First-principles data

crystal & symmetry & functional & remark & result & experiment \\
\hline
cubic SrF2 & Fm-3m & r2SCAN & - & unit-cell edge length a 5.791 Å & a = 5.8 Å \\
K2Mo3O10 (dipotassium trimolybdate) & C2/c, No. 15 & r2SCAN+D4 & - & unit-cell edge length a 13.949 Å; b 7.854 Å; cell length c 8.846 Å; β angle 99.23 deg & - \\
AlO(OH) & Pmn21 & vdW-DF3-opt2 & - & unit-cell edge length a 2.848 Å; b 4.227 Å; cell length c 4.732 Å & a = 2.832, b = 4.224, c = 4.713 Å (diffraction, on the paper's own axes) \\
TmAu2 & I4/mmm, No. 139 & B3LYP & - & unit-cell edge length a 3.748 Å; cell length c 9.043 Å & a = 3.648, c = 8.9 Å (MoSi2 type) \\
CsGdZnTe3 & Cmcm, No. 63 & r2SCAN & - & unit-cell edge length a 4.449 Å; b 17.086 Å; cell length c 11.807 Å & a = 4.416, b = 16.715, c = 11.699 Å (153 K, X-ray diffraction, on the paper's own axes) \\
NdGaO3 (neodymium gallium oxide) & Pnma, No. 62 & revPBE+D3 & - & unit-cell edge length a 5.570 Å; b 7.758 Å; cell length c 5.444 Å & a = 3.841 Å (perovskite, pseudocubic lattice parameter, on the paper's own axes) \\
rhombohedral B4C & R-3m & rev-vdW-DF2 & - & unit-cell edge length a 5.635 Å; cell length c 12.091 Å & a = 5.6, c = 12.12 Å \\
Os2Si3 (osmium sesquisilicide) & Pbcn, No. 60 & PBE0 & - & unit-cell edge length a 11.127 Å; b 8.936 Å; cell length c 5.568 Å & a = 11.094, b = 8.927, c = 5.551 Å (diffraction, on the paper's own axes) \\
rock-salt LiBr & Fm-3m & r2SCANh & - & unit-cell edge length a 5.481 Å & a = 5.501 Å (diffraction) \\
Ba6SbB3S12 & P2_1/c, No. 14 & HSE06+D3 & - & unit-cell edge length a 12.740 Å; b 20.824 Å; cell length c 8.232 Å; β angle 101.40 deg & - \\
M-type hexaferrite PbFe12O19 & - & BLYP & - & unit-cell edge length a 5.929 Å; cell length c 23.432 Å & a = 5.873, c = 23.007 Å (magnetoplumbite) \\
Pb2MnO4 & P-421c & vdW-DF2 & - & unit-cell edge length a 13.315 Å; cell length c 5.313 Å & a = 12.773, c = 5.142 Å (diffraction) \\
2-manganese tetraphosphide & - & BLYP & - & unit-cell edge length a 5.216 Å; b 5.964 Å; cell length c 5.979 Å; angle between the b and c axes 107.02 deg; β angle 115.79 deg; unit cell angle ∠(a, b) 93.54 deg & a = 5.861, b = 5.104, c = 5.836 Å (diffraction, on the paper's own axes) \\
A15 V3Ir & - & RPBE & - & unit-cell edge length a 4.811 Å & a = 4.788 Å (experimental value quoted from ICSD 104591) \\
Cs2CuCl4 (caesium tetrachlorocuprate) & Pnma, No. 62 & revPBE & - & unit-cell edge length a 10.442 Å; b 8.097 Å; cell length c 13.010 Å & a = 9.769, b = 7.607, c = 12.381 Å (diffraction, on the paper's own axes) \\
PrNi & Cmcm & HSE06 & - & unit-cell edge length a 3.772 Å; b 10.654 Å; cell length c 4.435 Å & a = 3.831, b = 10.543, c = 4.369 Å (diffraction, on the paper's own axes) \\
Rb & Im-3m & PBE & - & unit-cell edge length a 5.669 Å & a = 5.585 Å (bcc, not marked as room temperature, probably low temperature) \\
LaVI5O16 & P2_1/c, No. 14 & revPBE+D3 & - & unit-cell edge length a 7.512 Å; b 18.165 Å; cell length c 12.595 Å; β angle 124.34 deg & - \\
rhombohedral CsGeCl3 & R3m & revTPSS & - & unit-cell edge length a 7.781 Å; cell length c 9.500 Å & - \\
NaCl-type barium monoselenide & - & LDA & - & unit-cell edge length a 6.482 Å & a = 6.6 Å \\
hcp Ho & P63/mmc & revPBE+D3 & - & unit-cell edge length a 3.548 Å; cell length c 5.516 Å & a = 3.576, c = 5.617 Å (hcp, 293 K) \\
rock-salt titanium(IV) carbide & Fm-3m, No. 225 & r2SCAN+D4 & - & unit-cell edge length a 4.318 Å & a = 4.315 Å (NaCl type (B1)) \\
erbium ferrite orthoferrite & - & PBEsol & - & unit-cell edge length a 5.580 Å; b 7.470 Å; cell length c 5.158 Å & a = 5.582, b = 7.591, c = 5.263 Å (diffraction, on the paper's own axes) \\
BaSO4 (barium sulphate) & Pnma, No. 62 & r2SCAN0 & - & unit-cell edge length a 8.851 Å; b 5.447 Å; cell length c 7.141 Å & a = 8.881 Å (synchrotron powder XRD, on the paper's own axes) \\
C15 ErPt2 & - & HSEsol & - & unit-cell edge length a 7.529 Å & a = 7.575 Å (diffraction) \\
MoPt & Pmma & HSE06+D3 & - & unit-cell edge length a 4.397 Å; b 2.678 Å; cell length c 4.879 Å & a = 4.475, b = 2.729, c = 4.914 Å (on the paper's own axes) \\
tetragonal Na3SbS4 & P-421c & AM05 & - & unit-cell edge length a 7.181 Å; cell length c 7.323 Å & a = 7.16, c = 7.291 Å (tetragonal, powder, structural analysis from earlier work) \\
rock-salt PbTe & Fm-3m & r2SCAN & - & unit-cell edge length a 6.536 Å & a = 6.46 Å (single crystal, 300 K) \\
Ag8SiS6 & Pna21 & rev-vdW-DF2 & it relaxed far from the starting structure & unit-cell edge length a 15.044 Å; b 7.428 Å; cell length c 10.534 Å & a = 15.024, b = 7.428, c = 10.533 Å (diffraction, on the paper's own axes) \\
CoNb2O6 & Pbcn & revPBE+D3 & D3 may have made this false & unit-cell edge length a 14.108 Å; b 5.745 Å; cell length c 5.036 Å & a = 14.134, b = 5.702, c = 5.038 Å (orthorhombic columbite, 2.5 K, Pbcn setting, diffraction, on the paper's own axes) \\
zinc-blende indium monoarsenide & F-43m, No. 216 & r2SCAN & - & unit-cell edge length a 6.110 Å & a = 6.058 Å (sphalerite, 298 K) \\
B20 RuGe & P2_13, No. 198 & r2SCAN & - & unit-cell edge length a 4.855 Å & a = 4.846 Å (FeSi type, x-ray diffraction) \\